DFT results

## RbCdF3 (rubidium cadmium fluoride) (space group Pm-3m, No. 221), on the lattice of CsCdF3
PBE+D4 results
remark: doubtful
mh* (harmonic average over directions): 1.021 m₀

## YRu2Si2 (space group I4/mmm, No. 139)
DFT-PBEsol results
remark: without LO-TO splitting
ω_max(Γ): 401 cm⁻¹

## BaMn2P2 (space group I4/mmm, No. 139)
DFT-HSE06 results
remark: not the ground state
net spin moment: 0.00 μB per atom

## Si4Ge2CSn (space group P3m1, No. 156), P3m1 order with 8% unlike pairs
PET-MAD-S 1.6 (machine-learned potential) results
V/N: 19.7 Å^3/atom

## Ga3V3N8 (space group P-6, No. 174)
MACE-MPA-0 (machine-learned potential) results
V/N: 13.3 Å^3/atom

## PbLaNi2S6 (space group Fm-3m, No. 225)
DFT-PBE results
remark: without LO-TO splitting
ω_max(Γ): 369 cm⁻¹

## Co3Pd (space group R-3m, No. 166), -2% biaxial strain in the (0001) plane
DFT-PBEsol results
a-axis length: 2.505 Å
lattice parameter c: 24.94 Å
crystal density: 10.41 g cm⁻³
mean distance to the closest neighbouring atom: 2.448 Å
shortest center-to-vertex distance in the Pd coordination polyhedron: 2.505 Å
first-shell Pd bond distance (max.): 2.638 Å

## CdMg2O3 (space group I-4m2, No. 119)
PET-OMat-S (machine-learned potential) results
V/N: 13.7 Å^3/atom

## YScAl2O6 (space group I-42m, No. 121)
DFT-PBE results
calculated energy band gap: 3.02 eV

## PbAl2HfO6 (space group P4/mmm, No. 123)
DFT-r2SCAN results
V/N: 10.1 Å^3/atom

## ordered Ge0.75Si0.25O2 (space group Cmmm, No. 65)
DFT-HSE06 results
calculated energy band gap: 3.83 eV

## NiFe (space group R-3m, No. 166)
DFT-PBEsol results
net spin moment: 1.57 μB per atom
lab value: Fe0.5Ni0.5 (alloy, Fm-3m): saturation moment per atom 1.69 μB (experimental value quoted from Swartzendruber et al.)

## Zr2HfGeO8 (space group Cm, No. 8), on the lattice of Zr2TiGeO8
DFT-PBEsol results
remark: doubtful
mh* (harmonic average over directions): 4.906 m₀

## 24R-silicon carbide (space group R3m, No. 160), +1.5% uniaxial strain along [11-20], other dimensions held
DFT-PBE results
me*: 0.44 m₀
lab value: unstrained SiC (α, wurtzite, P63mc): electron mass 0.6 m_e

## RuPdNi2Si2Ge2 (space group Pm, No. 6)
DFT-PBEsol results
formation energy per atom: -0.48 eV per atom

## CaCo2SnO6 (space group R32, No. 155)
MACE-MPA-0 (machine-learned potential) results
lowest zone-centre optic mode frequency (negative when imaginary): -220.5 cm⁻¹

## ScInAlN3 (space group P3m1, No. 156), on the lattice of ScGaAlN3
DFT-PBEsol results
mean distance to the closest neighbouring atom: 2.097 Å
average of the 6 shortest interatomic distances from the In site: 2.215 Å

## Ti6PtPd (space group P4/mmm, No. 123)
SevenNet-0 (machine-learned potential) results
formation energy per atom: -0.47 eV per atom

## ordered Hg0.25Mg0.75S0.75Se0.25 (space group P3m1, No. 156)
GLLB-SC results
me*: 0.25 m₀

## Nb2MnFe (space group P4/mmm, No. 123)
DFT (LDA) results
DOS near EF (about ±0.2 eV): 0.850 states/eV per atom
spin polarization near the Fermi level: 47.89 %
largest atomic spin magnetic moment: 0.933 Bohr magnetons

## antiperovskite Mn3GaC, no spin
DFT-PBEsol results
DOS near EF (about ±0.4 eV): 1.525 states/eV per atom
total energy relative to the ferromagnetically initialized calculation: 136.3 meV per Mn atom

## Sn3S5Se (space group P3m1, No. 156)
PBE+D3 results
mh* (harmonic average over directions): 0.650 m₀

## Fe5NiSnGe (space group Amm2, No. 38)
DFT-PBE results
formation energy per atom: -0.02 eV per atom

## Y3In2Al2GaN8 (space group Cm, No. 8), +1.2% uniaxial strain along [100]
PBE0+D3(BJ) results
calculated Eg (direct): 3.178 eV